DFT results

Within r²SCAN+rVV10, InSnSiN3 in Cc is found to have an energy of formation of -0.36 eV per atom. B2 RuAl in Pm-3m was studied in DFT-r2SCAN, where its energy of formation equals -0.71 eV per atom. When it is measured, the formation enthalpy is -109 kJ/mol, or -0.5649 eV/atom (calorimetry). Li2BeTc4N8 in R-3m was studied in r²SCANh, where its energy of formation equals -0.45 eV per atom. Ga3C in P6/mmm was studied in DFT-r2SCAN, where its energy of formation equals 0.26 eV per atom. Within r²SCAN+rVV10, GaHfSbO6 in Pc is found to have an energy of formation of -2.51 eV per atom. Within DFT-r2SCAN, CaLa2IrO6 in C2/c is found to have an energy of formation of -2.73 eV per atom. Li2BeCl4 in Pmn21 was studied in r²SCAN0, where its energy of formation equals -1.93 eV per atom. In experiments on Li2BeCl4 (phase not stated), the formation enthalpy is -1320 kJ/mol (298 K). Within DFT-r2SCAN, In4C3PH11F12 in Cm is found to have an energy of formation of -1.53 eV per atom. Within r²SCAN+U, Li4Mn8Fe3AlO16 in P-4m2 is found to have an energy of formation of -2.07 eV per atom. Within DFT-r2SCAN, Cr3Ge2Te4 in Cm is found to have an energy of formation of 0.07 eV per atom. TbMnSi in P4/nmm was studied in DFT-r2SCAN, where its energy of formation equals -0.67 eV per atom. ZnGaSnSb3 in I-4 was studied in r²SCAN+rVV10, where its energy of formation equals -0.12 eV per atom. La2Mg3Ge3 in Pnma was studied in DFT-r2SCAN, where its energy of formation equals -0.70 eV per atom. Within r²SCAN+U+rVV10, BiTiO3 in Fd-3m is found to have an energy of formation of -2.40 eV per atom. CoIr2S5 in P21/m was studied in HSE06+D3, where its energy of formation equals -0.64 eV per atom. PtSnO4 in I41md (nonmagnetic calculation) was studied in r²SCAN+rVV10, where its energy of formation equals -1.29 eV per atom.